DFT results

NbAl2B6 [P6/mmm]; r2SCAN meta-GGA; phonon-limited resistivity at 300 K along the most conductive direction (r2SCAN): 8.34 μΩ·cm; resistivity anisotropy ρ_max/ρ_min (r2SCAN): 1.46; ρph(77 K) from Ziman's formula with r2SCAN: 0.50 μΩ·cm; r2SCAN phonon-limited TCR at 300 K: 0.504 % per K; Drude relaxation time at 300 K (r2SCAN): 21.7 fs; ħω_p (r²SCAN): 4.92 eV
Mo3Zn [Pm-3n]; anisotropic Eliashberg theory in PBEsol; anisotropic Eliashberg Tc: 6.1 K
Mo2CF2 [P-3m1]; vdW-DF-cx; density ρ: 6.55 g cm⁻³; ΔE vs. competing phases: 223 meV/atom
Cu2GaBSe4 [I-4]; HSE06 hybrid DFT; computed Eg^dir: 2.12 eV; density ρ: 5.57 g cm⁻³
bismuthinite (Bi2S3) [Pnma]; r²SCAN+rVV10; lowest optical phonon frequency ω_opt(Γ): 19 1/cm; top of the phonon spectrum at Γ with the LO–TO correction applied: 305 1/cm; mean wavenumber of the polar vibrational modes: 76 1/cm
Nb2SnC MAX phase; r2SCAN meta-GGA; mean atomic volume: 15.9 Å^3/atom
CsSrPS4 [Pnma]; r2SCAN meta-GGA; ε_elec from r2SCAN: 3.83
RaGe2Br6 [P4/mmm]; HSE06 hybrid DFT; computed Eg^dir: 1.22 eV
LuMo6Se8 [R-3]; r²SCAN, from the optical spectrum; Drude plasma energy ħω_p: 1.27 eV
ZnSi2O5 [Cmme]; r2SCAN meta-GGA; magnetization M: 0.00 Bohr magnetons per atom
Tl2HgBr4 [P4/mmm]; r2SCAN meta-GGA; high-frequency dielectric constant: 5.58
I-Cu2WS4; r2SCAN meta-GGA; computed Eg: 1.73 eV; vs experiment: optical gap 2.1 eV (roughly, at an unstated temperature, by diffuse reflectance, on a powder)
CdZnOF2 [R3m]; rev-vdW-DF2; density ρ: 5.50 g cm⁻³; ΔE vs. competing phases: 163 meV/atom
NaZnCrO4(OH) [P2_12_12_1]; r²SCAN+rVV10; density ρ: 3.67 g cm⁻³; ΔE vs. competing phases: -24 meV/atom; E_coh: 4.38 eV per atom
Na4B2O5 [C2/c]; r2SCAN meta-GGA; mean atomic volume: 11.2 Å^3/atom; vs experiment: volume 11.42 Å³/atom (diffraction)
PbS [Cmcm]; HSE06 hybrid DFT; computed Eg^dir: 1.68 eV; vs experiment: PbS (rocksalt, Fm-3m): smallest direct gap 0.41 eV (300 K, direct)
6H-PbI2 [P3m1]; r2SCAN meta-GGA; ε_elec from r2SCAN: 5.62; vs experiment: PbI2 (2H, P-3m1): electronic permittivity 6.1 (in the basal plane)
DyPt2Be3 [P6/mmm]; r2SCAN meta-GGA (remark: 4f moments left out); magnetization M: 0.00 Bohr magnetons per atom
TbAgTe2 [P2_12_12_1], temperature: 300, mass of: Te, mass: 79.0; Boltzmann equation in r²SCAN, with Te's mass set to 79; r2SCAN Boltzmann-transport lattice thermal conductivity κ_lat at 300 K, averaged over x, y and z, with the mass of one element artificially changed: 0.74 W/m-K; largest eigenvalue of κ_lat (r2SCAN, phonon BTE, T = 300 K, one element's mass altered): 0.77 W/m-K; lowest directional κL at 300 K (r2SCAN, phonon BTE, mass of one element altered): 0.70 W/m-K; ratio of κph along the most conductive direction to that along the least conductive at 300 K with one element assigned a different mass (Boltzmann transport, r²SCAN meta-GGA): 1.09; isotopically pure average lattice thermal conductivity at 300 K (r2SCAN, BTE, one element's mass changed): 0.75 W/m-K; mean relative phonon linewidth at 300 K (BTE, r2SCAN, one element's mass changed): 5.7 %
TaNbSe2Br2 [Pmn2_1]; r2SCAN meta-GGA; electron density-of-states effective mass: 2.13 mₑ; effective electron mass mn* in the direction of lowest mass: 0.58 mₑ; heaviest principal electron mass: 0.74 mₑ; vertical energy gap from the conduction band edge to the next band up: 0.05 eV; hole density-of-states effective mass: 0.95 mₑ; minimum eigenvalue of the hole effective-mass tensor: 0.61 mₑ
Zr2Se [Pnnm]; r2SCAN meta-GGA; magnetization M: 0.00 Bohr magnetons per atom
Y4Pt3Si [Pmc21]; r2SCAN meta-GGA; E_form: -1.21 eV per atom
PtCdPb [F-43m]; anisotropic Eliashberg theory in r²SCAN; r2SCAN superconducting critical temperature from the anisotropic Eliashberg equations: 0.0 K
Na2SnO3 [C2/m]; r2SCAN meta-GGA (remark: without LO-TO splitting); top zone-centre optical mode: 566 1/cm